DFT results

At the DFT-LDA level, alpha-BeCl2 (Ibam) (+3% uniaxial strain along [001]) shows a theoretical smallest direct gap of 6.267 eV. According to DFT (PBEsol), LiNbS3 (R3c) has a lattice constant a of 6.237 angstrom, a lattice parameter c of 16.64 angstrom, a mass density of 3.484 g/cm^3 and a ⟨d_NN⟩ of 2.360 angstrom. According to GW (G0W0@LDA), rock-salt CaO (Fm-3m) has a theoretical smallest direct gap of 6.607 eV. When it is measured, the smallest direct gap is 6.88 eV (NaCl structure, 2 K, at X). According to PBE+D3, Ba2ZnBi2 (Ibam) has a volume of 38.5 Å3/atom. Experimentally, Ba2ZnBi2 (Ibam) has a volume of 36.96 Å³/atom (200 K, diffraction). At the DFT (PBEsol) level, BeCo (Pm-3m) shows a DOS within ~0.2 eV of E_F of 0.940 states/eV per atom, an average v_F of 3.539 10⁵ m/s and a max. atomic spin moment m_s of 0.320 Bohr magnetons. According to DFT (PBEsol), a nanosheet of MoSSe (-3% biaxial strain in its plane) has an electron affinity χ of 3.92 eV. At the DFT (PBEsol) level, HgZnTe2 (R3m) (-1% biaxial strain in the (11-20) plane) (remark: doubtful: the gap is so narrow that the bands may be crossed or inverted) shows a theoretical bandgap energy of 0.04 eV. According to PW91, ZrSi (Cmmm) (started as Pmm2) has a volume of 18.2 Å3/atom. Experimentally, ZrSi (Cmcm) has a volume of 17.49 Å³/atom (diffraction). According to DFT (PBEsol), ScGd (Pm-3m) (remark: not the ground state) has a DOS within ~0.2 eV of E_F of 1.394 states/eV per atom, an average v_F of 3.297 10⁵ m/s, a DOS spin polarization near E_F of 8.06 % and a max. atomic spin moment m_s of 7.038 Bohr magnetons. According to DFT-LDA, SnZnS2 (P-6m2) (at 1.5 GPa) (remark: doubtful: the gap is so narrow that the bands may be crossed or inverted) has a theoretical smallest direct gap of 0.413 eV. According to vdW-DF-cx, Mg2CdZn3O6 (Cm) (-2.25% uniaxial strain along [001]) has a volume of 12.7 Å3/atom. According to PBE+D3(BJ), VSn2S6 (P-3m1) (remark: without LO-TO splitting) has a maximum zone-center phonon frequency (no LO-TO splitting) of 372 1/cm. According to r2SCAN meta-GGA, ordered Hg0.5Zn0.5Ga2S4 (C2) has an orientationally averaged effective hole mass (harmonic average) of 0.510 m_e. At the SevenNet-0 (machine-learned potential) level, CaZnNI (R3m) shows an enthalpy of formation of -0.59 eV/atom. According to MACE-MPA-0 (machine-learned potential), Li2PbNAs (P4/mmm) (+0.5% biaxial strain in the (001) plane) has a volume of 16.4 Å3/atom. At the DFT (PBEsol) level, chalcopyrite MgSiP2 (+1.6% uniaxial strain along [001]) shows an orientationally averaged effective hole mass (harmonic average) of 0.338 m_e, an E(ε) − E(0) of 0.510 meV atom⁻¹ and an axial stress under uniaxial loading (tensile positive) of 0.524 GPa.